r2SCAN meta-GGA run on Y4AuTeS2 (space group P2/m) finished: mean Bader atomic volume of yttrium = 16.0 Å³, mean Bader atomic volume of gold = 35.9 Å³, mean Bader atomic volume of tellurium = 38.1 Å³, mean Bader atomic volume of sulfur = 28.3 Å³
r2SCAN meta-GGA run on La2IrPtZn (space group P4/nmm) finished: ρλ along the worst axis = 54.7 ×10⁻¹⁶ Ω m²
r2SCAN meta-GGA run on FeNiAs6 (space group C2/m) finished: enthalpy of formation = -0.2 eV per atom
r2SCAN meta-GGA run on Y3Ru2Ge4 (space group C2/m) finished: incompressibility = 109 GPa
r2SCAN meta-GGA run on LaRhIr (space group Imma) finished: calculated band gap with SOC = 0.00 eV
r2SCAN meta-GGA run on TiSnF6 (space group C2/m) finished: 3d-projected electron count per Ti site in the occupied bands = 1.7, barycentre of the filled part of the Ti 3d band referenced to the valence band edge Ev = -5.08 eV, 5s-projected electron count per Sn site in the occupied bands = 1.9, barycentre of the filled part of the Sn 5s band referenced to the valence band edge Ev = -2.82 eV, 5p-projected electron count per Sn site in the occupied bands = 0.6, barycentre of the filled part of the Sn 5p band referenced to the valence band edge Ev = -4.98 eV
r2SCAN meta-GGA run on GaTi4Se4S4 (space group F-43m) finished: 4s-projected electron count per Ga site in the occupied bands = 1.0, barycentre of the filled part of the Ga 4s band referenced to the valence band edge Ev = -8.11 eV, 4p-projected electron count per Ga site in the occupied bands = 1.7, 3d-projected electron count per Ti site in the occupied bands = 2.7, barycentre of the filled part of the Ti 3d band referenced to the valence band edge Ev = -2.81 eV, 4p-projected electron count per Se site in the occupied bands = 4.6
r2SCAN meta-GGA run on CrMn5 (space group Cmmm) finished: closest Mn–Mn contact distance = 2.65 Å, nearest-neighbour Cr–Mn distance = 2.67 Å
r²SCAN+rVV10 run on C10H14N3NaO5S (space group P-1) finished: nearest-neighbour C–S distance = 1.70 Å, nearest-neighbour Na–O distance = 2.33 Å
r²SCAN+rVV10 run on C5H3NO3S (space group Pna2_1) finished: cell volume per atom = 11 Å3/atom; vs experiment: volume 11.80 Å³/atom (100 K, diffraction)
r2SCAN meta-GGA run on Ce4US10 (space group I4/m) finished: calculated energy band gap = 0.2 eV
r²SCAN+rVV10 run on LaMnInSe3 (space group P2_1/m) finished: energy above the convex hull = 65 meV atom⁻¹, cohesive energy of the solid = 4.41 eV per atom, theoretical density = 5.49 g/cm^3
r2SCAN meta-GGA run on LaAu4Sn12 (space group Im-3) finished: principal EFG component Vzz at the La site = 0.00 ×10²¹ V/m², principal EFG component Vzz at the Sn site = -6.26 ×10²¹ V/m², (Vxx − Vyy)/Vzz at the Sn site = 0.79
r2SCAN meta-GGA run on Sc4MgZn3 (space group R-3m) finished: cell volume per atom = 19 Å3/atom
r2SCAN meta-GGA run on Hf2AuIn (space group P4/mmm) finished: real part of the dielectric function at 633 nm = -4.0, ε″(633 nm) = 13
r2SCAN meta-GGA run on SD-Li2PO2N finished: stiffness matrix element C11 = 179 GPa, stiffness matrix element C12 = 42.6 GPa, stiffness matrix element C13 = 40.5 GPa, stiffness matrix element C22 = 183 GPa, stiffness matrix element C23 = 50.9 GPa, stiffness matrix element C33 = 230 GPa
r2SCAN meta-GGA run on CaMgAuAl (space group C2/m) finished: average Bader charge of Ca = 1.36 e, average Bader charge of Mg = 1.05 e, average Bader charge of Au = -3.16 e, average Bader charge of Al = 0.76 e
r2SCAN meta-GGA run on TaCoNiRh (space group Pmmm) finished: density of states at the Fermi level with spin-orbit coupling = 0.28 per eV per atom, cohesive energy per atom with spin-orbit coupling (SOC) = 5.86 eV per atom
r²SCAN+rVV10 run on K2TcBr6 (space group Fm-3m) finished: average Bader charge of K = 0.88 e, average Bader charge of Tc = 1.42 e, average Bader charge of Br = -0.53 e
r2SCAN meta-GGA run on Y2PtGa10 (space group I4/mmm) finished: average Bader charge of Y = 1.68 e, average Bader charge of Pt = -1.43 e, average Bader charge of Ga = -0.19 e
r2SCAN meta-GGA run on La9AlSn2 (space group P4/mmm) finished: 5s-projected electron count per Sn site in the occupied bands = 1.3, normalized first moment of the occupied Sn 5s projected density of states about EF = -7.11 eV, 5p-projected electron count per Sn site in the occupied bands = 2.9, normalized first moment of the occupied Sn 5p projected density of states about EF = -1.88 eV
r2SCAN meta-GGA run on LaPd2Au (space group R-3m) finished: R(450 nm) = 46 %, R(550 nm) = 46 %, R(633 nm) = 47 %, R(650 nm) = 48 %
r2SCAN meta-GGA run on CuCd2V2O8 (space group P-1) finished: cell volume per atom = 13 Å3/atom
r2SCAN meta-GGA run on Rb2NpO3 (space group Cmc2_1) finished: calculated energy band gap = 0.8 eV
r2SCAN meta-GGA run on BaSrCu2P2 (space group P-3m1) finished: solar absorptivity of the opaque material = 65 %, visible transmittance T_vis at a film thickness of 10 nm = 34 %, width of the energy range where the principal components of Re ε differ in sign = 0.13 eV, interband ε2 averaged over 800–2500 nm = 1.1
r²SCAN+rVV10 run on C9H8O4S (space group P-1) finished: stiffness matrix element C11 = 23.5 GPa, stiffness matrix element C12 = 8.8 GPa, stiffness matrix element C13 = 16.8 GPa, stiffness matrix element C22 = 33.0 GPa, stiffness matrix element C23 = 11.3 GPa, stiffness matrix element C33 = 26.1 GPa
r²SCAN+rVV10 run on K2Zn3SnAs4 (space group Cm) finished: 5p-projected electron count per Sn site in the occupied bands = 2.3, 4s-projected electron count per As site in the occupied bands = 1.7, normalized first moment of the occupied As 4s projected density of states about EF = -10.79 eV, 4p-projected electron count per As site in the occupied bands = 4.4, normalized first moment of the occupied As 4p projected density of states about EF = -2.65 eV
HSE06 hybrid DFT run on LiPtF5 (space group C2/c) finished: calculated minimum direct band gap = 2.68 eV, calculated band gap with SOC = 2.73 eV, calculated smallest same-k valence-to-conduction gap with SOC = 2.73 eV
r²SCAN+U+rVV10 run on Rb3NaV2Cl9 (space group C2/m) finished: electron effective mass = 15.00 mₑ
r²SCAN+U run on RbMgFeF6 (space group Imma) finished: energy above the convex hull = 4 meV atom⁻¹, theoretical density = 3.41 g/cm^3
r2SCAN meta-GGA run on CuAu12Zn3 (space group P4/mmm) finished: principal EFG component Vzz at the Cu site = 0.17 ×10²¹ V/m², (Vxx − Vyy)/Vzz at the Cu site = 0.00, Cu quadrupolar coupling constant CQ (absolute value) = 0.884 MHz, Cu NQR frequency ν_NQR (highest line) = 0.442 MHz
r2SCAN meta-GGA run on ZrNi3Zn9 (space group C2/m) finished: shear modulus μ = 64.6 GPa, E-modulus = 166 GPa, Poisson's ratio ν = 0.29, theoretical density = 8.06 g/cm^3, bulk modulus of elasticity = 129 GPa, elastic anisotropy (universal index) = 0.50